Comparing methods with experiment: volume

### C18H16O6 (P-1)
| source | value | notes |
|---|---|---|
| expt. | 9.57 Å³/atom | 223 K, diffraction |
| r2SCAN+rVV10 | 9.08 Å³/atom | calculated |

### Li6Be3(BO3)4 (P-1)
| source | value | notes |
|---|---|---|
| expt. | 8.62 Å³/atom | 293 K, diffraction |
| DFT (r2SCAN) | 8.53 Å³/atom | calculated |

### NH4SCN (P21/c)
| source | value | notes |
|---|---|---|
| expt. | 11.88 Å³/atom | diffraction |
| rVV10 | 11.64 Å³/atom | calculated |
| PET-MAD-S 1.6+D3(BJ) (machine-learned potential) | 11.4 Å³/atom | calculated |
| MACE-MPA-0+D3(BJ) (machine-learned potential) | 11.62 Å³/atom | calculated |
| r2SCAN+rVV10 | 11.42 Å³/atom | calculated |
| r2SCAN+D3(BJ) | 11.48 Å³/atom | calculated |

### C14H16MgN2O12 (P-1)
| source | value | notes |
|---|---|---|
| expt. | 9.75 Å³/atom | 200 K, diffraction |
| r2SCAN+rVV10 | 9.24 Å³/atom | calculated |

### baddeleyite TiO2
| source | value | notes |
|---|---|---|
| expt. | 8.68 Å³/atom | diffraction |
| DFT (PBEsol) | 9.559 Å³/atom | calculated |
| DFT (PBE) | 9.966 Å³/atom | calculated |
| hybrid DFT (HSE06) | 9.59 Å³/atom | calculated |
| DFT-LDA | 9.282 Å³/atom | calculated |
| DFT (r2SCAN) | 9.673 Å³/atom | calculated |

### Li3P (P63/mmc)
| source | value | notes |
|---|---|---|
| expt. | 14.63 Å³/atom | 167 K, diffraction |
| HSE06+D3 | 13.15 Å³/atom | calculated |
| DFT-LDA | 13.69 Å³/atom | calculated |

### β-Bi2O3
| source | value | notes |
|---|---|---|
| expt. | 16.91 Å³/atom | diffraction |
| PET-OMAD-S (machine-learned potential) | 16.72 Å³/atom | calculated |
| DFT (PBEsol) | 16.75 Å³/atom | calculated |
| HSEsol | 16.64 Å³/atom | calculated |
| DFT (r2SCAN) | 17.37 Å³/atom | calculated |
| DFT (PBE) | 18.75 Å³/atom | calculated |

### C2H10K4N2OPbSe4 (P-1)
| source | value | notes |
|---|---|---|
| expt. | 16.93 Å³/atom | 100 K, diffraction |
| r2SCAN+rVV10 | 16.72 Å³/atom | calculated |